Simulation summary

crystal	symmetry	system	method	remark	result	lab value
Ga4B2N4AsP	Cm	-	WC	doubtful: it includes the strain energy of another functional's geometry	energy of formation -0.37 eV per atom	-
rhombohedral cesium bromodichloride (CsBrCl2)	#166	-	RPA@r2SCAN	-	energy of formation -1.30 eV per atom	-
rhombohedral In3Al5P6Sb2	#160	-	vdW-DF-cx	-	density of states within about 0.4 eV of the Fermi level 0.077 states/eV per atom	-
Sc6Ga2N	Fm-3m	-	GGA-PBEsol	-	Poisson's ratio (Hill average) 0.221; longitudinal speed of sound in a polycrystal 6.190 km/s; transverse speed of sound in a polycrystal 3.706 km/s; elastic Debye temperature 463.6 K	-
tetragonal NbFePt2	#123	on the lattice of NbZnPt2	r2SCAN meta-GGA	-	net moment 0.48 μB per atom	-
orthorhombic BaSrCdAs2	#36	-	GGA-PBEsol	doubtful	static permittivity 18.3	-
monoclinic WMo2S2Se4	#8	-	HISS+SOC	-	computed band gap 1.50 eV	-
orthorhombic Zr4RuCu	#65	-1% biaxial strain in the (100) plane	PET-OMAD-S (machine-learned potential)	-	energy relative to the unstrained cell 1.991 meV/atom; mean in-plane stress, positive in tension -1.767 GPa	-
hexagonal SrHgO2	#194	-	r2SCAN+D3(BJ)-ATM	-	volume 20.0 Å³ per atom	SrHgO2 (P3221): volume 20.14 Å³/atom (diffraction)
orthorhombic V5Ru	#65	-1.5% biaxial strain in the (100) plane	r2SCAN meta-GGA	-	longest distance from V to its first shell of neighbours 2.975 Å; strain normal to the (100) plane 1.784 %	-
trigonal Pt7Ni2	#162	+2.4% biaxial strain in the (11-20) plane, other dimensions held	MEAM (force field)	-	energy relative to the unstrained cell 26.61 meV/atom; mean in-plane stress, positive in tension 11.59 GPa	-
TiAs2O6Cl2	P-3	-	rVV10	-	highest zone-centre vibration of the computed cell 869.8 cm⁻¹	-
tetragonal rubidium zinc chloride (Rb2ZnCl4)	#139	-	AM05	-	bulk modulus 20 GPa	-
orthorhombic Ga3AlP3Sb	#38	-	GFN1-xTB (tight binding)	without LO-TO splitting	top optical phonon 339 cm⁻¹	-
hexagonal HfAgNiAl	#186	-	GGA-PBEsol	-	volume 15.9 Å³ per atom	-
LaAl2Si2	P-3m1	-	GGA-PBEsol	-	lowest optical phonon at the zone centre (negative if imaginary) 133.2 cm⁻¹	-